First-principles data

Task: estimate the r²SCAN+DMFT at 600 K with a fixed double counting result for C₃GaNb₄ [P6₃/mmc].
Answer: relative DMFT spectral weight of the magnetic ions at the poorer gap edge (taken as 0 for no gap or a gap set by a wide band) 0.00 %

Experiment gives BaFeO3 (cubic perovskite, Pm-3m) a saturation moment per atom of 0.7 μB (powder, in a saturating field, magnetisation).
Q: What does DFT-r2SCAN give for hexagonal BaFeO₃?
A: The magnetization M is 0.67 μB/atom.

Task: estimate the DFT-r2SCAN result for Ca2CdN [Cmcm].
Answer: calculated density 3.92 g/cm3, energy above the convex hull of competing phases 1 meV/atom, atomisation energy per atom 3.24 eV atom⁻¹ and N(EF) 0.38 per eV per atom

Q: What does DFT-HSE06 give for Ba3SrSn2O6 [P-3m1]?
A: The calculated band gap is 2.70 eV.

Experimentally, ClNa (Fm-3m) has a formation enthalpy of -411 kJ/mol (298 K, thermochemical table).
Task: estimate the r²SCAN+rVV10 result for halite (ClNa).
Answer: formation energy per atom -2.15 eV atom⁻¹

Task: estimate the r²SCAN+U result for V3O7 [C2/c].
Answer: calculated minimum direct band gap 0.86 eV

Q: What does r²SCAN+rVV10 give for AlTe₃Y [Cmc2₁]?
A: The calculated density is 4.83 g/cm3, the energy above the convex hull of competing phases is 23 meV/atom and the atomisation energy per atom is 4.20 eV atom⁻¹.

In experiments on As3RbZn4 (P4/mmm), the volume is 22.52 Å³/atom (200 K, diffraction).
Q: What does DFT-r2SCAN give for As₃RbZn₄ [P4/mmm]?
A: The atomic volume is 22.4 Å^3/atom.